{"formula": "Fe₂Pt₂Ni₅", "case": "(100)-oriented slab, ~12 Å thick, indexed on the ordered crystal's axes, outermost Ni replaced by Co", "xc": "PBEsol", "avg. NN distance rNN [Å]": 2.431, "z_max − z_min of the atomic positions [Å]": 10.42, "substituent–host nearest-neighbor distance in the film [Å]": 2.320}
{"formula": "Ge₂SSe", "sg": "Pmn2₁", "case": "substitutional chlorine on the sulfur site, dopant: Cl, 25%", "xc": "r²SCAN+rVV10", "calculated largest eigenvalue gap in the neighborhood of the Fermi level [eV]": 0.504, "calculated energy gap between occupied and unoccupied states [eV]": 0.000, "experiment": "undoped Ge2SSe (alloy, Pnma): band gap 1.28 eV (optical absorption)"}
{"formula": "ZrMoZn₄", "sg": "F-43m", "case": "substitutional manganese on the molybdenum site, 1-in-4 replacement", "xc": "LDA", "density of states within about 0.4 eV of the Fermi energy [states/eV per atom]": 0.620, "spin polarisation of the electronic states near the Fermi level [%]": -14.58, "largest local magnetic moment (spin contribution) [μ_B]": 3.241}
{"formula": "BaMnAs₂O₈", "sg": "C2/m", "case": "(100) face, t_film = 8.1 Å", "xc": "r2SCAN", "remark": "not the ground state", "γ_surf [J/m²]": 1.39}
{"formula": "Hf4TiC2N3", "sg": "Immm", "case": "(001) surface, 7.9 Å film", "xc": "LDA", "remark": "doubtful: it includes the strain energy of another functional's geometry", "γ_surf [J/m²]": 4.43}
{"formula": "NbRuRhAl", "case": "(110)-oriented slab, approx. thickness 8 Å, Ga instead of the outermost Al", "xc": "LDA", "density of states within about 0.2 eV of the Fermi energy [states/eV per atom]": 0.604}
{"formula": "Zr2Pt2Se7Te", "sg": "P3m1", "case": "Sc substituting for Zr (site 1 of 2), 1 in 6", "xc": "LDA", "density of states within about 0.4 eV of the Fermi energy [states/eV per atom]": 0.189}
{"formula": "LaCuO₃", "sg": "Imma", "case": "neutral oxygen interstitial, pure-element reservoirs, 40-atom supercell", "xc": "PBEsol", "defect formation enthalpy ΔHf [eV]": 4.00}